Compound & Space group & Case & experimental value & Method & Remark & Result \\
\hline
monoclinic Zr2NiGeSi & C2/m, #12 & - & - & r2SCAN meta-GGA & - & D(E) averaged from about 0.2 eV below to about 0.2 eV above EF 0.554 states/eV per atom \\
rhombohedral NbCo3Si4 & R3, #146 & - & - & BLYP & - & enthalpy of formation -0.11 eV atom⁻¹ \\
stannite Cu2HgSiTe4 & I-42m, #121 & -2% uniaxial strain along [100] & - & r2SCAN50 & - & calculated electronic band gap 2.99 eV \\
orthorhombic uranium borocarbide & Cmcm, #63 & +1.6% biaxial strain in the (001) plane & - & PET-OMat-S (machine-learned potential) & - & atomic volume 12.1 A^3/atom \\
monoclinic MgTl2SiTeSe3 & Cm, #8 & - & - & PBEsol+SOC & - & directional harmonic mean hole mass ⟨1/mh*⟩⁻¹ 0.401 m0 \\
C26H26S2 & P-1 & at 3 GPa & - & r2SCAN+D3(BJ) & doubtful & average electron effective mass 2.33 m0 \\
TiZrO4 & C2/m & +3% uniaxial strain along [001] & unstrained TiZrO4 (alloy, Pbcn): band gap 3.65 eV (diffuse reflectance at room temperature) & HSE06 hybrid DFT & - & calculated minimum direct energy gap 5.029 eV; median of the energy distribution of optical transitions 8.720 eV \\
RbAgC2 & P42/mmc & on the lattice of CsAgC2 & - & DD-PBE0 & - & calculated minimum direct energy gap 4.895 eV \\
tetragonal Pd5Ag2As & I4/mmm, #139 & -2.25% biaxial strain in the (110) plane, other dimensions held & - & r2SCAN meta-GGA & - & D(E) averaged from about 0.2 eV below to about 0.2 eV above EF 0.439 states/eV per atom; E_strained − E_unstrained 16.54 meV atom⁻¹; average in-plane stress (tensile positive) -8.016 GPa \\
InBi & P42/mnm & on the lattice of InSb & - & mBEEF & - & calculated electronic band gap 0.00 eV \\
triclinic Te2O3F2 & P-1, #2 & +1.2% uniaxial strain along [100] & - & r2SCAN+D3(BJ) & - & median of the energy distribution of optical transitions 7.402 eV; E_strained − E_unstrained 0.072 meV atom⁻¹; applied uniaxial stress (σ > 0 for tension) 0.398 GPa \\
tetragonal Mg2SnTe4 & I-42m, #121 & - & - & evGW0@r2SCAN & - & calculated electronic band gap 2.36 eV \\
TiSe & Pnma & -1.2% biaxial strain in the (001) plane & - & LAK & - & D(E) averaged from about 0.2 eV below to about 0.2 eV above EF 0.490 states/eV per atom \\
rhombohedral copper(I) cyanide & R3m, #160 & - & - & r2SCAN+D3(BJ) & - & elastic stiffness c44 0.32 GPa \\
cubic TiCu3 & Pm-3m, #221 & - & - & MACE-MPA-0 (machine-learned potential) & - & atomic volume 13.3 A^3/atom \\
In3Al4AsBi6 & R3m & - & - & r2SCAN meta-GGA & - & atomic volume 33.4 A^3/atom \\